Crystal	Symmetry	System	Functional	Remark	Result	measured
Li2ZrO3	Cmmm	-	r2SCAN	-	theoretical min. direct gap 4.682 eV	Li2ZrO3 (C2/c): smallest direct gap 5.5 eV (powder, UV-vis diffuse reflectance)
LiTaCoAl	#216	-	PBEsol	-	longitudinal sound velocity v_l (polycrystalline) 5.900 km/s; S-wave velocity of the polycrystalline material 3.509 km/s; θ_D from the mean sound velocity 495.4 K	-
Cd2HgZnS4	#1	neutral Hg monovacancy, 32-atom cell	HSE06	doubtful: the moment doesn't fit the electron count, so bands are partly filled on this k-mesh	theoretical largest spacing between adjacent energy levels near the Fermi level 1.641 eV; theoretical occupied-unoccupied gap 0.000 eV; net spin magnetic moment per cell 1.751 μ_B; maximum site-projected spin moment 0.340 μ_B	-
Cu2Te2O5Cl2	#81	S dopant on a Cl site, 25% S	LDA+U	not the ground state	net spin magnetic moment per cell 3 μ_B; maximum site-projected spin moment 0.629 μ_B	-
Mg6VFeO8	#123	neutral vanadium-on-Mg antisite (site 3 of 3), 32-atom cell	PBEsol	-	mean density of states in a window of roughly ±0.4 eV centred on E_F 0.298 states/eV per atom; spin polarisation of the electronic states near the Fermi level -0.04 %; net spin magnetic moment per cell 14.73 μ_B; maximum site-projected spin moment 3.113 μ_B	-
D024 ZrPd3	#194	(0001) surface, 20.7 Å film	vdW-DF3-opt1	-	mean density of states in a window of roughly ±0.2 eV centred on E_F 0.211 states/eV per atom	-
Ir4RhAl5	#123	(110) surface, 8.5 Å film	LDA	doubtful: it includes the strain energy of another functional's geometry	E_surf 2.46 J/m^2	-
CdMn2Br6	-	S dopant on a Br site in a sheet, 1 in 24	GAM	-	E_vac − E_CBM 5.98 eV	-
PbReF6	#148	-	HSE06	-	theoretical largest spacing between adjacent energy levels near the Fermi level 3.764 eV; theoretical occupied-unoccupied gap 3.764 eV; maximum site-projected spin moment 2.697 μ_B	-
SrCo2Ga2	I4/mmm	-	HISS	doubtful: a missing or small moment may come from starting with too little spin, or none	mean density of states in a window of roughly ±0.2 eV centred on E_F 0.262 states/eV per atom	-
Ge3SSeTe	#8	-	LDA	-	hole effective mass m_h* harmonically averaged over directions 0.066 m0	-
TiTa2Nb2	#12	(100) surface, 20.0 Å film	PET-OMat-S (machine-learned potential)	-	E_surf 2.45 J/m^2	-
β-TaNO	#14	(110) surface, 10.5 Å film	r2SCAN	-	VBM depth below vacuum 5.53 eV	-
MgZn3SSe3	#8	(010) surface, 6.0 Å film	PBEsol	-	VBM depth below vacuum 5.97 eV	-
Sr2Ni3	#64	(110) surface, 4.5 Å film	PBEsol+DMFT	-	highest long-lived on-site d-electron moment in the paramagnetic (PM) phase 0.562 μ_B; max. instantaneous d moment 1.017 μ_B; m*/m_band 2.451	-
Cu2GeTe3 (copper germanium telluride)	#8	Sn dopant on a Ge site, 1 in 5	r2SCAN	-	substitution energy -0.28 eV	-